First-principles data

ordered Cd₀.₂₅Mg₀.₇₅Te (P4̄m2) was studied in PET-MAD-S 1.6 (machine-learned potential), where its mean atomic volume equals 34 Å3/atom.

Within PET-OMAD-S (machine-learned potential), AlAs (Pa-3) is found to have a mean atomic volume of 21 Å3/atom. Experiment gives AlAs (F-43m) a volume of 22.67 Å³/atom (diffraction).

Within MACE-MPA-0 (machine-learned potential), ZnMnS₂ (Cm) is found to have a mean atomic volume of 21 Å3/atom.

Within PBE, CuYLaO₄ (Aem2) is found to have a mean atomic volume of 13 Å3/atom.

Within PET-OMat-S (machine-learned potential), Ca₆N₂SbAs (Fm3̄m) ((110)-plane biaxial strain: +2.4%) is found to have a mean atomic volume of 23 Å3/atom.

Within PBE, Ca3SbN (Pm-3m) (-2% uniaxial strain along [110]) is found to have a mean atomic volume of 23 Å3/atom. In experiments on unstrained Ca3SbN (Pm-3m), the volume is 22.87 Å³/atom (diffraction).

ordered Ge₀.₂₅Si₀.₇₅O₂ (C2) ((100)-plane biaxial strain: -2%) was studied in PET-OMat-S+D3(BJ) (machine-learned potential), where its mean atomic volume equals 14 Å3/atom.

Ni₃Li₃TeO₈ (R3̄m) was studied in PBEsol, where its mean atomic volume equals 10 Å3/atom.

Within GFN1-xTB (tight binding), Bi₂PbTe₄ (I4̄m2) is found to have a mean atomic volume of 32 Å3/atom.

K2ClBr (C2/m) was studied in PBEsol, where its mean atomic volume equals 33 Å3/atom.

Within PBE, CuPt-ordered Al₀.₅Ga₀.₅As is found to have a mean atomic volume of 24 Å3/atom.

ordered InP₀.₅As₀.₅ (P3m1) (12% unlike-species pairs, P3m1 ordering) was studied in PET-OMat-S (machine-learned potential), where its mean atomic volume equals 28 Å3/atom.

platinum silicide (P4/nmm) was studied in PBEsol, where its mean atomic volume equals 14 Å3/atom. In the lab, PtSi (Pnma) shows a volume of 14.95 Å³/atom (diffraction).

Within GFN1-xTB (tight binding), ordered InSb₀.₂₅P₀.₇₅ (P4̄3m) ((001)-plane biaxial strain: +4.5%) is found to have a mean atomic volume of 29 Å3/atom.

Within rev-vdW-DF2, SnCdGe₂O₄ (P4mm) is found to have a mean atomic volume of 15 Å3/atom.

InB₂N₃ (P6̄m2) was studied in rev-vdW-DF2, where its mean atomic volume equals 12 Å3/atom.